| compound | symmetry | case | method | result | lab value |
|---|---|---|---|---|---|
| Al<sub>5</sub>Nb<sub>3</sub> | Pmmm | (001) biaxial strain, ε = -1.5% | PBEsol | lattice constant a 3.779 Å; lattice constant b 3.962 Å; lattice constant c 8.421 Å; density 5.449 g/cm³; mean distance to the nearest neighbour 2.723 Å; shortest distance from Al to its first shell of neighbours 2.691 Å | - |
| W2MoO9 | Cmmm | +3.6% biaxial strain in the (001) plane | PBEsol | lattice constant a 7.674 Å; lattice constant b 13.26 Å; lattice constant c 3.787 Å; density 5.237 g/cm³; mean distance to the nearest neighbour 1.926 Å; shortest distance from Mo to its first shell of neighbours 1.894 Å | - |
| SbRuO3 | P4mm, no. 99 | - | PBEsol | lattice constant a 4.033 Å; lattice constant c 3.799 Å; density 7.275 g/cm³; mean distance to the nearest neighbour 2.025 Å | - |
| MgZn3S4 | Pm | +1.2% uniaxial strain along [010] | PBEsol | lattice constant a 6.262 Å; lattice constant b 3.879 Å; lattice constant c 6.628 Å; density 3.596 g/cm³; mean distance to the nearest neighbour 2.333 Å; shortest distance from S to its first shell of neighbours 2.303 Å | - |
| OsNbLi<sub>2</sub>O<sub>6</sub> | R3 | (0001) biaxial strain, ε = -1.6% | PBE | lattice constant a 5.085 Å; lattice constant c 13.90 Å; density 6.289 g/cm³; mean distance to the nearest neighbour 1.960 Å; shortest distance from Nb to its first shell of neighbours 1.959 Å; longest distance from Nb to its first shell of neighbours 2.022 Å | - |
| AlGaO3 | R3c | +2% biaxial strain in the (11-20) plane | PBEsol | lattice constant a 4.948 Å; lattice constant c 13.47 Å; density 5.137 g/cm³; mean distance to the nearest neighbour 1.894 Å; shortest distance from Ga to its first shell of neighbours 1.914 Å; longest distance from Ga to its first shell of neighbours 2.136 Å | - |
| WBa<sub>3</sub>S<sub>6</sub> | Fm-3m | at p = 4.5 GPa | PBE | lattice constant a 10.28 Å; density 4.826 g/cm³; mean distance to the nearest neighbour 2.646 Å; shortest distance from W to its first shell of neighbours 2.340 Å; longest distance from W to its first shell of neighbours 2.340 Å; change in volume -7.472 % | - |
| GeSi3C | R3m | +3.6% biaxial strain in the (0001) plane | PBE | lattice constant a 3.737 Å; lattice constant c 44.61 Å; density 3.119 g/cm³; mean distance to the nearest neighbour 2.164 Å; shortest distance from Si to its first shell of neighbours 1.910 Å; longest distance from Si to its first shell of neighbours 2.432 Å | - |
| InCu<sub>2</sub>ScO<sub>4</sub> | P-3m1 | - | PBEsol | lattice constant a 3.253 Å; lattice constant c 11.41 Å; density 5.573 g/cm³; mean distance to the nearest neighbour 1.895 Å; shortest distance from Sc to its first shell of neighbours 2.122 Å; longest distance from Sc to its first shell of neighbours 2.122 Å | - |
| BaSi | Cmcm | at p = 1 GPa | PBE | lattice constant a 5.015 Å; lattice constant b 11.99 Å; lattice constant c 4.117 Å; density 4.437 g/cm³; mean distance to the nearest neighbour 2.940 Å; shortest distance from Ba to its first shell of neighbours 3.392 Å | BaSi (Cmcm): a = 5.028, b = 11.929, c = 4.131 Å (diffraction, on the paper's own axes); BaSi (Cmcm) at ambient pressure: density 4.433 g/cm³ (X-ray) |
| In<sub>5</sub>AlAs<sub>6</sub> | Cm | uniaxially strained by +1% along [010] | PBEsol | lattice constant a 7.327 Å; lattice constant b 12.87 Å; lattice constant c 7.335 Å; density 5.338 g/cm³; mean distance to the nearest neighbour 2.560 Å; shortest distance from In to its first shell of neighbours 2.611 Å | - |
| NaLiFe2P2 | P4mm | - | PBEsol | lattice constant a 3.702 Å; lattice constant c 6.449 Å; density 3.825 g/cm³; mean distance to the nearest neighbour 2.388 Å; shortest distance from Na to its first shell of neighbours 2.875 Å; longest distance from Na to its first shell of neighbours 3.702 Å | - |